Calculated properties

* V-Al compound V₂Al (I4/mmm): rev-vdW-DF2 density of states within about 0.2 eV of the Fermi level 0.925 states/eV per atom, mean Fermi velocity 2.788 10⁵ m/s
* Sc-Ti-Rh compound ScTiRh (P4/nmm): r²SCAN volume 17.7 Å³/atom
* rubidium barium tantalum oxide (RbBa₂TaO₅) (Immm), under biaxial strain of +1.6% in the (010) plane: GGA-PBEsol mean electronic relative permittivity 4.191, long-wavelength refractive index (mean over directions) 2.047, lowest optical phonon at the zone centre (negative if imaginary) 34.99 cm⁻¹
* BaLiP (P63/mmc): r2SCAN+rVV10 volume 25.4 Å³/atom
* Ta-Mo-Cr compound Ta₂MoCr (Fm3̄m): r²SCAN volume 15.7 Å³/atom
* zirconium zinc antimonide (ZrZnSb₂) (Amm2): PET-OMat-S (machine-learned potential) lowest optical phonon at the zone centre (negative if imaginary) 64.31 cm⁻¹
* Zr-Au-Al compound ZrAu₂Al (P6₃/mmc): GGA-PBEsol lowest optical phonon at the zone centre (negative if imaginary) 63.09 cm⁻¹
* hafnium vanadium nitride (Hf₃VN) (Pm3̄m), at the lattice parameters of Hf₃TiN: HSE06 theoretical band gap 0.00 eV
* titanium nitride bromide (R3̄m), uniaxial [112̄0] strain of -3%: r2SCAN+rVV10 volume 15.9 Å³/atom [lab value: unstrained TiNBr (Pmmn): volume = 18.26 Å³/atom (diffraction)]
* K₃Rb₃TeS₂Se₃ (R3), uniaxial [11̄00] strain of +1.5%: r²SCAN theoretical band gap 1.13 eV
* La-Ga-Al compound LaGa₂Al₄ (Cmmm): GGA-PBEsol volume 18.9 Å³/atom
* ZnWO4 (P2/c), -2% uniaxial strain along [010]: LDA energy relative to the unstrained cell 2.291 meV/atom, uniaxial stress, positive in tension -3.376 GPa